When MnP-type VS is calculated with vdW-DF2, the average volume per atom is 15.2 Å^3/atom. Measurements on it find a volume of 14.11 Å³/atom (diffraction).

When HfSn3S8 (P2) is calculated with DFT-r2SCAN, the average volume per atom is 22.3 Å^3/atom.

We ran MACE-MPA-0 (machine-learned potential) on HfNbCr4 (F-43m) (-1.5% biaxial strain in the (110) plane) and found that its lowest optical phonon frequency at Γ (imaginary shown as negative) is 137.3 cm-1.

We ran r²SCAN+rVV10 on Rb2CaThS4 (P2/m) and found that its hole conductivity effective mass (directional harmonic mean) is 1.213 mₑ.

We ran PBE0 on Zn2GeO4 (Cmmm) (remark: without LO-TO splitting) and found that its highest phonon wavenumber at q = 0 (without LO–TO splitting) is 754 cm-1. Experiment gives Zn2GeO4 (R-3) a highest zone-centre phonon of 802 cm⁻¹ (micro-Raman).

We ran rVV10 on OF2 (I41/amd) (under 1 GPa pressure) (remark: without LO-TO splitting) and found that its highest phonon wavenumber at q = 0 (without LO–TO splitting) is 918 cm-1.

When ZrNi2P2 (I4/mmm) (ε_biax = -0.5% in the (100) plane) is calculated with DFT-PBEsol (remark: without LO-TO splitting), the highest phonon wavenumber at q = 0 (without LO–TO splitting) is 460 cm-1.

We ran optB86b-vdW on CsOsF6 (R-3m) (on the lattice of FrOsF6) and found that its net magnetic moment μ is 0.38 μB per atom.

We ran DFT-PBEsol on BeCd3HgTe5 (P1) and found that its electron effective mass m* is 0.07 mₑ.

When RhNiCuAl3 (Amm2) is calculated with DFT-PBEsol (remark: without LO-TO splitting), the highest phonon wavenumber at q = 0 (without LO–TO splitting) is 377 cm-1.

When PdSe2 (Pa-3) (at 8 GPa) is calculated with SG4 (remark: without LO-TO splitting), the highest phonon wavenumber at q = 0 (without LO–TO splitting) is 228 cm-1. In experiments on PdSe2 (orthorhombic puckered pentagonal layered, Pbca) at ambient pressure, the highest zone-centre phonon is 271.5 cm⁻¹ (300 K, Raman).

We ran r²SCAN0 on Ba2SrO3 (P-3m1) and found that its computed band-gap energy is 4.71 eV.